{"compound": "SnO", "space_group": "Cmce", "method": "r²SCAN+rVV10", "volume [Å³/atom]": 18, "lab value": "SnO (P4/nmm): volume = 18.13 Å³/atom (296 K, diffraction)"}
{"compound": "Cs2KHS2O8", "space_group": "C2/m, No. 12", "method": "r²SCAN+D3(BJ)-ATM", "volume [Å³/atom]": 17}
{"compound": "InSb (indium monoantimonide)", "space_group": "C2/m, No. 12", "method": "PBEsol+D3", "volume [Å³/atom]": 25, "lab value": "InSb (F-43m): volume = 33.98 Å³/atom (diffraction)"}
{"compound": "CaSc2O4 (calcium scandium oxide)", "space_group": "Pnma, No. 62", "system": "at 10 GPa", "method": "rigid-ion Morse (force field)", "volume [Å³/atom]": 11, "lab value": "CaSc2O4 (Pnma) at ambient pressure: volume = 12.20 Å³/atom (diffraction)"}
{"compound": "intermetallic Ce4CuPt3In2", "space_group": "Amm2, No. 38", "method": "PET-OMat-S (machine-learned potential)", "volume [Å³/atom]": 23}
{"compound": "pyrite-type silicon(IV) oxide", "method": "non-SCC DFTB (tight binding)", "volume [Å³/atom]": 7, "lab value": "SiO2 (P3121): volume = 12.62 Å³/atom (diffraction)"}
{"compound": "lithium copper zirconium telluride LiCu3ZrTe4", "space_group": "P-43m, No. 215", "method": "LAK", "volume [Å³/atom]": 28}
{"compound": "Ru2CoNiAl4", "space_group": "I-4m2", "method": "vdW-DF2", "volume [Å³/atom]": 13}
{"compound": "Ti2S3 (dititanium trisulfide)", "space_group": "R-3c, No. 167", "method": "PET-OMAD-S (machine-learned potential)", "volume [Å³/atom]": 17}
{"compound": "ordered Sn0.4Ge0.3Si0.3", "space_group": "Imm2, No. 44", "system": "biaxially strained by -4.5% in the (001) plane", "method": "PET-OMat-S (machine-learned potential)", "volume [Å³/atom]": 26}
{"compound": "intermetallic Sr2Au2Bi", "space_group": "Cmmm, No. 65", "method": "HSE06 hybrid DFT", "volume [Å³/atom]": 29}
{"compound": "sodium magnesium hydride Na2MgH4", "space_group": "I4/mmm, No. 139", "method": "HSE06 hybrid DFT", "volume [Å³/atom]": 12}
{"compound": "K2PtI6 (potassium iodoplatinate)", "space_group": "P4/mnc, No. 128", "method": "DFT-LDA", "volume [Å³/atom]": 33, "lab value": "volume = 37.90 Å³/atom (diffraction)"}
{"compound": "Sn2SiGeO8", "space_group": "Pmma", "method": "rigid-ion Morse (force field)", "volume [Å³/atom]": 10}
{"compound": "titanium tin platinum sulfide TiSnPtS6", "space_group": "P3m1, No. 156", "system": "biaxially strained by +0.8% in the (0001) plane", "method": "rev-vdW-DF2", "volume [Å³/atom]": 21}
{"compound": "cesium rubidium copper fluoride CsRbCu2F6", "space_group": "I422, No. 97", "method": "PET-MAD-S 1.6 (machine-learned potential)", "volume [Å³/atom]": 15}
{"compound": "intermetallic W3Pd2", "space_group": "I4/mmm, No. 139", "method": "r2SCAN meta-GGA", "volume [Å³/atom]": 15}
{"compound": "intermetallic CaLa2Zn6", "space_group": "P6/mmm, No. 191", "method": "DFT (PBEsol)", "volume [Å³/atom]": 21}
{"compound": "C26H8Br2F14N2O4", "space_group": "P-1, No. 2", "method": "r²SCAN+D3(BJ)", "volume [Å³/atom]": 11, "lab value": "volume = 11.57 Å³/atom (100 K, diffraction)"}
{"compound": "As4Te5", "space_group": "P2_1/m, No. 11", "system": "at 0.5 GPa", "method": "rev-vdW-DF2", "volume [Å³/atom]": 31}
{"compound": "Pd12AuSn3", "space_group": "P4/mmm", "system": "-2% uniaxial strain along [001]", "method": "SOGGA", "volume [Å³/atom]": 15}
{"compound": "C17H22B10", "space_group": "P-1, No. 2", "system": "at 2 GPa", "method": "HSE06+D3", "volume [Å³/atom]": 8, "lab value": "C17H22B10 (P-1) at ambient pressure: volume = 9.63 Å³/atom (293 K, diffraction)"}
{"compound": "copper silicide Cu4Si", "space_group": "I4/m, No. 87", "system": "uniaxial strain ε = +0.5% along [110]", "method": "HSE06 hybrid DFT", "volume [Å³/atom]": 12}
{"compound": "In4B2Sb3As3", "space_group": "P-4m2, No. 115", "method": "BLYP", "volume [Å³/atom]": 29}